Computed values

Zn3CoF8 (C2/m) / r2SCAN / largest spin moment on one atom 2.765 μB
cubic perovskite cesium strontium fluoride, S-for-F substitution, 1 in 21 / HSE06 (remark: doubtful: two programs disagree under PBEsol) / largest spin moment on one atom 0.789 μB
manganese(II) tungstate (MnWO4) (Cmcm) / r²SCAN+rVV10 (remark: not the ground state) / largest spin moment on one atom 4.306 μB; vs experimental value: MnWO4 (wolframite, monoclinic P2/c): ordered moment = 4.5 μB (for Mn, 9 K, neutron diffraction)
MnFe3PdNi (Pm) / HSE06 (remark: doubtful: a reported test of magnetic order or of stability may not show what is said of it) / largest spin moment on one atom 3.943 μB
molybdenum(VI) oxide-II (P21/m), Bi-for-Mo substitution, 12.5% Bi / PBEsol+SOC (remark: doubtful: differences from other cells or methods may come from unequal k-meshes, smearings or other settings) / largest spin moment on one atom 0.685 μB
SrCuTeO6 (P312) / HISS (remark: doubtful: the run may have ended in a false, metastable or unconverged electronic or spin state) / largest spin moment on one atom 0.826 μB
CsEuS2 (R-3m), (11-20) surface, 8.3 Å film / PBEsol / largest spin moment on one atom 6.278 μB
UO2Br (Cmcm), sheet, 1 layer / rVV10 / largest spin moment on one atom 0.861 μB
NiVO4 (C2/c), (110) surface, 9.0 Å film / PBEsol / largest spin moment on one atom 0.669 μB
CsUAuTe3 (Cmcm), (110) facet, 4.2 Å film / PBEsol / largest spin moment on one atom 2.131 μB
LuMoO4 (C2/c) / HSE06 / largest spin moment on one atom 0.566 μB
BaGd2O4 (Fd-3m) / TASK / largest spin moment on one atom 6.741 μB